Simulation summary

| formula | symmetry | system | method | cell volume per atom [Å³ per atom] | observed |
|---|---|---|---|---|---|
| ZrSc2O5 | Cmc21, no. 36 | - | DFT (PBEsol) | 13.3 | - |
| SnHfZn2O6 | R3, no. 146 | -0.8% (11-20) biaxial strain | DFT (PBE) | 11.8 | - |
| GaNi3Mg2 | R-3m, no. 166 | +1.5% uniaxial deformation along [1-100] | SevenNet-l3i5 (machine-learned potential) | 14.0 | - |
| SrBa3Si8 | Cmmm, no. 65 | - | SevenNet-l3i5 (machine-learned potential) | 25.0 | - |
| Ge3As4 | P63/m, no. 176 | - | r2SCAN meta-GGA | 26.9 | - |
| NiFe2 | I4/mmm, no. 139 | - | DFT (PBE) | 11.5 | - |
| AlRuLa2O6 | I4/m, no. 87 | - | DFT (PBEsol) | 11.4 | - |
| BiY4AsO4 | C2/m, no. 12 | -3% uniaxial deformation along [010] | DFT (PBEsol) | 18.5 | - |
| SnGe4SeTe4 | Cm | -2% biaxial strain in the (010) plane | PET-OMAD-S (machine-learned potential) | 25.5 | - |
| W2GeSiO8 | Cmm2 | - | MACE-MPA-0 (machine-learned potential) | 10.5 | - |
| SrRuO3 (SRO) | Imma, no. 74 | - | DFT (PBEsol) | 11.9 | SrRuO3 (Pnma): volume 12.08 Å³/atom (diffraction) |
| Ga2SeS | R3m, no. 160 | - | DFT-LDA | 22.2 | - |